Computed values

CaPtO<sub>3</sub> (space group Cmcm) by vdW-DF3-opt2 → formation energy per atom -1.8 eV/atom
rhodium monosilicide (RhSi) (space group P2<sub>1</sub>/c) by revTPSS → formation energy per atom -0.9 eV/atom; vs measured: RhSi (P213): formation enthalpy -122.17 kJ/mol
schreibersite (triiron phosphide) by B3LYP → formation energy per atom -0.1 eV/atom; vs measured: formation enthalpy -39 kcal/mol (298 K)
CeCoIn<sub>5</sub> (space group P4/mmm) by revPBE+D3 → formation energy per atom -0.3 eV/atom
Fe2P-type Pd<sub>2</sub>Ge by MACE-MPA-0 (a learned potential that was trained on PBE), at its own relaxed structure and not DFT's → formation energy per atom -0.5 eV/atom
Sr<sub>2</sub>(VO)<sub>3</sub>(SeO<sub>3</sub>)<sub>5</sub> (space group Pnma) by DFT-LDA → formation energy per atom -1.9 eV/atom
mohite (dicopper tin trisulfide) by RPBE → formation energy per atom -0.3 eV/atom; vs measured: formation enthalpy -263.8 kJ/mol (powder, measured enthalpy of 2CuS + SnS reaction)
cubic Laves phase cerium dialuminide by AM05 → formation energy per atom -0.4 eV/atom; vs measured: formation enthalpy -0.5182 eV/atom (powder, 300 K, direct isoperibol calorimetry)
VMoO5 (space group P4/n) by r2SCAN0 → formation energy per atom -2.4 eV/atom
EuGe2-type strontium digermanide by rVV10 → formation energy per atom -0.5 eV/atom
zirconium silicon sulfide (ZrSiS) (space group P4/nmm) by revTPSS → formation energy per atom -1.4 eV/atom
orthoferrite TmFeO<sub>3</sub> by B3LYP → formation energy per atom -2.9 eV/atom
lanthanum oxytelluride (La<sub>2</sub>O<sub>2</sub>Te) (space group I4/mmm) by PBE0 → formation energy per atom -3.2 eV/atom
dicesium carbonate (Cs<sub>2</sub>CO<sub>3</sub>) (space group P2<sub>1</sub>/c) by vdW-DF3-opt2 → formation energy per atom -1.9 eV/atom; vs measured: formation enthalpy -1119 kJ/mol (298 K)
La<sub>3</sub>S<sub>4</sub> (space group I-43d) by revPBE → formation energy per atom -2.1 eV/atom; vs measured: formation enthalpy -401 kcal/mol (298 K)
LB4 (Li<sub>2</sub>B<sub>4</sub>O<sub>7</sub>) (space group I4<sub>1</sub>cd) by BLYP → formation energy per atom -2.5 eV/atom; vs measured: formation enthalpy -804 kcal/mol, or -2.68 eV/atom (298 K)
orthorhombic heptachromium tricarbide by BLYP → formation energy per atom 0.0 eV/atom; vs measured: formation enthalpy -149.2 kJ/mol, or -0.1546 eV/atom (298 K, adiabatic oxygen combustion calorimetry)
Pt5Se4 (space group P21/c) by revPBE → formation energy per atom -0.3 eV/atom; vs measured: formation enthalpy -265.4 kJ/mol (298 K)
Eu3Sb4S9 (space group Pnma) by r2SCAN, corrected for spin-orbit coupling → formation energy per atom -1.1 eV/atom
CsCl-type MgAg by r2SCAN+D3 → formation energy per atom -0.2 eV/atom; vs measured: formation enthalpy -36.9 kJ/mol (at 273 K, by solution calorimetry)
caesium bismuth telluride (CsBi<sub>4</sub>Te<sub>6</sub>) (space group C2/m) by rVV10 → formation energy per atom -0.4 eV/atom
Ti2GeC MAX phase (space group P63/mmc) by SCAN → formation energy per atom -0.9 eV/atom
rock-salt rubidium bromide (space group Fm-3m) by HSEsol → formation energy per atom -1.9 eV/atom; vs measured: formation enthalpy -389.2 kJ/mol, or -2.017 eV/atom (298 K, thermochemical table)
strontium monoaluminate (SrAl<sub>2</sub>O<sub>4</sub>) (space group P2<sub>1</sub>) by r2SCAN0 → formation energy per atom -3.4 eV/atom; vs measured: formation enthalpy -2338.9 kJ/mol, or -3.463 eV/atom (298 K)